{"compound": "PdAu3Sb4", "space_group": "P-3m1", "method": "DFT (r2SCAN)", "net magnetization [μB/atom]": 0.00}
{"compound": "bismuth disulfide", "space_group": "C2/m", "method": "r2SCAN+rVV10", "ΔHf [eV atom⁻¹]": -0.30}
{"compound": "OsTc7N4", "space_group": "R3m", "method": "DFT (r2SCAN)", "shear modulus μ [GPa]": 191, "Young's modulus [GPa]": 489}
{"compound": "ReIrB", "space_group": "P63mc", "method": "DFT (r2SCAN)", "net magnetization [μB/atom]": 0.00}
{"compound": "AsTeSe4", "space_group": "C2/m", "method": "r2SCAN+D4", "mean atomic volume [Å^3/atom]": 25.2}
{"compound": "NaGaGeAs2", "space_group": "R3m", "method": "r2SCAN+rVV10", "theoretical band-gap energy [eV]": 0.39}
{"compound": "ZrSnTe3", "space_group": "R-3", "method": "hybrid DFT (HSE06)", "theoretical band-gap energy [eV]": 0.45}
{"compound": "Mg12Ti3CO13N", "space_group": "P3m1", "method": "DFT (r2SCAN)", "mean atomic volume [Å^3/atom]": 9.4}
{"compound": "CaPtO3", "space_group": "P21/m", "method": "DFT (r2SCAN)", "mean atomic volume [Å^3/atom]": 11.5, "experiment": "CaPtO3 (Cmcm): volume = 11.40 Å³/atom (diffraction)"}
{"compound": "MgTi2N3", "space_group": "P-3m1", "system": "spin-orbit: if heavy", "method": "DFT (r2SCAN)", "line resistivity at 8 nm linewidth and 300 K (square cross-section, r2SCAN with any spin-orbit coupling correction) [μΩ·cm]": 64.1}
{"compound": "Ca6GeO8", "space_group": "Fm-3m", "method": "hybrid DFT (HSE06)", "theoretical band-gap energy [eV]": 4.37}
{"compound": "Bi2MnTiO6", "space_group": "R3", "method": "r2SCAN+U", "net magnetization [μB/atom]": 0.00}